First-principles data

[r2SCAN] O4Pd3Sr [Pm-3n, No. 223], F replacing O, 1-in-16 replacement: lattice constant a = 5.877 Å, mean distance from the doped site to its 3 nearest neighbours = 2.177 Å, change in volume per atom = 1.292 %
[PBE] Ga5P4As [I-4], Ge substituting for As, 1 in 4: lattice constant a = 8.785 Å, lattice constant c = 5.551 Å, mean distance from the doped site to its 4 nearest neighbours = 2.437 Å, change in volume per atom = 0.128 %
[PBEsol] Fe2As [P4/nmm], Cu substituting for Fe (12-fold site), 1 in 16: lattice constant a = 3.549 Å, lattice constant c = 5.822 Å, mean distance from the doped site to its 12 nearest neighbours = 2.515 Å, change in volume per atom = -0.474 %
[PBEsol] HgO3Pb [R-3c, No. 167]: lattice constant a = 5.809 Å, lattice constant c = 14.49 Å
[r2SCAN] Cd4S3Se2Zn [Cm, No. 8]: lattice constant a = 7.189 Å, lattice constant b = 4.151 Å, lattice constant c = 17.30 Å
[r2SCAN] monoclinic ZrO2 [P21/c]: lattice constant a = 5.156 Å, lattice constant b = 5.229 Å, lattice constant c = 5.332 Å, density = 5.770 g/cm³, mean distance to the nearest neighbour = 2.089 Å, β of the conventional cell = 99.38 ° [experiment: a = 5.145, b = 5.208 Å (monoclinic (baddeleyite), on the paper's own axes), density 5.65 g/cm³ (monoclinic)]
[PBEsol] Al5Ni3 [C2/m, No. 12], Fe replacing Ni (site 2 of 2), 16.7% Fe doping: lattice constant a = 9.309 Å, lattice constant b = 5.427 Å, lattice constant c = 4.400 Å, mean distance from the doped site to its 12 nearest neighbours = 2.638 Å, change in volume per atom = 0.161 %
[LDA] Pt2Mo-type VNi2 [Immm], Pt substituting for Ni, 10% Pt: lattice constant a = 2.488 Å, lattice constant b = 3.533 Å, lattice constant c = 7.508 Å, mean distance from the doped site to its 12 nearest neighbours = 2.543 Å, change in volume per atom = 3.355 %
[PBE] Ge4Si [I-4m2, No. 119], P replacing Ge (site 1 of 5), 1-in-40 replacement: lattice constant a = 4.036 Å, lattice constant c = 28.41 Å, mean distance from the doped site to its 4 nearest neighbours = 2.389 Å, change in volume per atom = -0.117 %
[PBE] O7Sc2SiTi [Cm, No. 8]: lattice constant a = 6.465 Å, lattice constant b = 8.772 Å, lattice constant c = 5.002 Å, density = 3.326 g/cm³, mean distance to the nearest neighbour = 1.790 Å, β of the conventional cell = 102.1 °
[PBE+D3(BJ)] alpha-HgS, In replacing Hg, 1-in-12 replacement: lattice constant a = 4.036 Å, lattice constant c = 9.624 Å, mean distance from the doped site to its 2 nearest neighbours = 2.595 Å, change in volume per atom = -3.357 %
[PBE] CoFe2Ni [P4/mmm, No. 123], Zn replacing Co, 12.5% Zn doping: lattice constant a = 2.927 Å, lattice constant c = 5.407 Å, mean distance from the doped site to its 14 nearest neighbours = 2.655 Å, change in volume per atom = 0.574 %
[PBE+D3(BJ)] NbPS2Sc [R3m, No. 160]: lattice constant a = 3.503 Å, lattice constant c = 26.21 Å, density = 4.165 g/cm³, mean distance to the nearest neighbour = 2.484 Å, mean spacing of the layers = 8.738 Å
[r2SCAN] Heusler LiPd2Ge [Fm-3m]: lattice constant a = 6.028 Å, density = 8.868 g/cm³, mean distance to the nearest neighbour = 2.610 Å, shortest distance between two atoms = 2.610 Å [experiment: a = 6.008 Å (Heusler L21, 300 K, powder XRD)]
[PBE] Al5AuW2 [P4/mmm, No. 123]: lattice constant a = 3.891 Å, lattice constant c = 8.283 Å
[r2SCAN] As2Ga3Sb [P3m1, No. 156], C replacing As (site 2 of 2), 12.5% C doping: lattice constant a = 4.025 Å, lattice constant c = 10.03 Å, mean distance from the doped site to its 4 nearest neighbours = 2.061 Å, change in volume per atom = -5.313 %
[r2SCAN] Li3Zn [Fm-3m, No. 225], As replacing Zn, 1-in-8 replacement (remark: doubtful): lattice constant a = 6.321 Å, mean distance from the doped site to its 8 nearest neighbours = 2.624 Å, change in volume per atom = -1.327 %
[PBEsol] Al3CoNi2 [P4/mmm, No. 123]: lattice constant a = 2.828 Å, lattice constant c = 8.733 Å, density = 6.116 g/cm³, mean distance to the nearest neighbour = 2.469 Å, shortest distance between two atoms = 2.460 Å
[rev-vdW-DF2] PS3Zn [C2/m, No. 12]: lattice constant a = 5.966 Å, lattice constant b = 10.33 Å, lattice constant c = 6.721 Å [experiment: a = 5.97 Å (on the paper's own axes)]
[PBE] C15 TaCo2 [Fd-3m], Nb substituting for Ta, 1 in 8: lattice constant a = 6.721 Å, mean distance from the doped site to its 16 nearest neighbours = 2.819 Å, change in volume per atom = 0.012 %
[r2SCAN] Ge2SiSn [P-4m2, No. 115]: lattice constant a = 4.111 Å, lattice constant c = 5.863 Å
[PBEsol] Pb2SSe [P4mm, No. 99], Sn replacing Pb (next to 2 S and 4 Se), 1-in-16 replacement: lattice constant a = 4.242 Å, lattice constant c = 6.014 Å, mean distance from the doped site to its 6 nearest neighbours = 2.969 Å, change in volume per atom = -0.203 %
[PBEsol] As2BaMn2 [I4/mmm, No. 139]: lattice constant a = 4.014 Å, lattice constant c = 13.05 Å [experiment: a = 4.168, c = 13.468 Å (tetragonal ThCr2Si2-type, 300 K, neutron powder diffraction)]
[PBE+D3(BJ)] TaW3S4Se4 [P3m1]: lattice constant a = 3.253 Å, lattice constant c = 24.74 Å